DFT results

LDA run on H (Cmmm) finished: V/N = 8.6 Å³/atom
EAM (force field) run on WMoAl10 (P312, trigonal), at a pressure of 16 GPa finished: V/N = 14.7 Å³/atom
PBE run on clinopyroxene magnesium metagermanate (C2/c, monoclinic) finished: V/N = 11.3 Å³/atom [experiment: volume 10.88 Å³/atom (293 K, diffraction)]
PW91 run on Ru6Ir (P-3m1, trigonal), at a pressure of 3 GPa finished: V/N = 13.9 Å³/atom
PET-OMat-S (machine-learned potential) run on Mn2FePtZn4 (Pmmm, orthorhombic), uniaxially strained by -1% along [100] finished: V/N = 13.8 Å³/atom
PBE run on Pb3CdS4 (Pmmm, orthorhombic), (001) in-plane biaxial strain of +2% finished: V/N = 26.1 Å³/atom
PET-OMat-S (machine-learned potential) run on WGeSi (I4mm) finished: V/N = 14.5 Å³/atom
PBE run on NaLiSO (P3m1, trigonal), at a pressure of 10 GPa finished: V/N = 13.7 Å³/atom
r2SCAN run on Ge2In2STe4 (Cm), at 4 GPa finished: V/N = 26.1 Å³/atom
SevenNet-l3i5 (machine-learned potential) run on Ta4N5 (I4/m, tetragonal), (110) in-plane biaxial strain of +2% finished: V/N = 11.6 Å³/atom
PBEsol run on cubic barium tin oxide, uniaxially strained by -0.5% along [001] finished: V/N = 14.0 Å³/atom [experiment: unstrained BaSnO3 (Pm-3m): volume 13.87 Å³/atom (diffraction)]
PBEsol run on ZrPtSi2 (Pmn21, orthorhombic) finished: V/N = 15.5 Å³/atom
PBE run on LaSc2SbO6 (R32, rhombohedral) finished: V/N = 13.4 Å³/atom
PBE run on Cu2GaAlTe4 (I-4, tetragonal) finished: V/N = 28.9 Å³/atom
CHGNet 0.3.0 (machine-learned potential) run on iron distannide (FeSn2) (Fmmm, orthorhombic), uniaxially strained by +2% along [001] finished: V/N = 19.5 Å³/atom [experiment: unstrained FeSn2 (I4/mcm): volume 18.92 Å³/atom (295 K, diffraction)]
PBE run on HfZr2Nb2N5 (R3m, rhombohedral), uniaxially strained by +0.5% along [0001] finished: V/N = 11.5 Å³/atom
PBE run on In2GaAlN4 (P3m1, trigonal), 20% unlike-species pairs, P3m1 ordering finished: V/N = 13.6 Å³/atom
PBE run on Fe4Co3Pt (Cmmm, orthorhombic), uniaxially strained by +1% along [010] finished: V/N = 12.2 Å³/atom
r2SCAN run on MgLa2O4 (I4/mmm, tetragonal) finished: V/N = 13.5 Å³/atom
SevenNet-l3i5 (machine-learned potential) run on strontium aluminum niobate (Sr2AlNbO6) (P4/mmm, tetragonal) finished: V/N = 12.5 Å³/atom
LDA run on KLaTi2O6 (P4/mmm, tetragonal), 33% unlike-species pairs, P4/mmm ordering finished: V/N = 11.5 Å³/atom
r2SCAN run on tetragonal PbVO3, (001) in-plane biaxial strain of +0.75% finished: V/N = 13.6 Å³/atom [experiment: unstrained PbVO3 (P4mm): volume 13.53 Å³/atom (300 K, diffraction)]
SevenNet-0 (machine-learned potential) run on Sr2IrSnO6 (P4/mmm, tetragonal) finished: V/N = 13.4 Å³/atom
RPBE run on Pt2Ni2Ga3Al3 (Pm, monoclinic), (001) in-plane biaxial strain of -1.5% finished: V/N = 15.5 Å³/atom
PBE run on Li2TaNbO6 (C2, monoclinic), uniaxially strained by +1% along [010] finished: V/N = 12.6 Å³/atom
PET-OMAD-S (machine-learned potential) run on Ta6CN5 (P2/m, monoclinic), at a pressure of 6 GPa finished: V/N = 10.4 Å³/atom
PBE run on RuIr4Co3 (P2, monoclinic) (remark: doubtful) finished: V/N = 13.2 Å³/atom
PBE run on NbWCrSi6 (I4mm, tetragonal) finished: V/N = 13.5 Å³/atom
PET-OMat-S (machine-learned potential) run on Sr3Hg3As2P (P-6, hexagonal) finished: V/N = 26.6 Å³/atom
PBEsol run on HfZr2N3 (P-3m1, trigonal), (0001) in-plane biaxial strain of -1% finished: V/N = 11.5 Å³/atom
PBEsol run on NaBr2Cl (P4/mmm, tetragonal) finished: V/N = 31.5 Å³/atom
LDA run on Ag3Cu3Sn2 (Pmm2), -0.5% biaxial strain in the (001) plane finished: V/N = 15.8 Å³/atom